Calculated properties

Crystal	Space group	Case	measured	Functional	Remark	Result
AgAl3As2Se2	P-4m2, no. 115	vanadium on the aluminum site, crystallographic site 2f, (x, y, z) = (0.5, 0.5, 0.26)	-	DFT-HSE06	-	E(0/-) - E_VBM 1.21 eV; E_CBM - E(0/-) 0.85 eV
ZrTiTe4	P2/m, no. 10	-	-	r2SCAN+rVV10	-	average volume per atom 29.1 Å^3/atom
baddeleyite (zirconia)	-	gallium–carbon complex (Ga_Zr–C_O)	-	DFT-HSE06	the host may rearrange around C_O(+4)	binding energy (positive = bound) for (C_O-Ga_Zr) (q = +3) from C_O (q = +4) + Ga_Zr (q = -1) 3.05 eV
beta-Ga2O3	C2/m	In on Ga's site next to S on O's site	-	DFT-HSE06	-	M_tot (q = +2) 0 μB; M_tot (q = 0) 0 μB
(20-1) Y2MoCrSi2C surface	Cm, no. 8	top layer half a plane of Y, then Cr	-	DFT-r2SCAN	-	work function φ 3.51 eV
InAlTe3	Cc, no. 9	magnesium on the aluminum site (Mg_Al), at the defect's most favorable μ limit	-	r2SCAN+rVV10 with HSE06 band edges	-	defect formation energy at mid-gap 0.30 eV
Cu (copper)	Fm-3m, no. 225	-	volume = 11.81 Å³/atom (diffraction)	DFT-r2SCAN	-	average volume per atom 11.4 Å^3/atom
YVO4 (yttrium orthovanadate)	Cmcm, no. 63	(001) face, top layer half a plane of Y, then O, from the bulk band edges	-	DFT-r2SCAN	-	E_vac − E_CBM 2.50 eV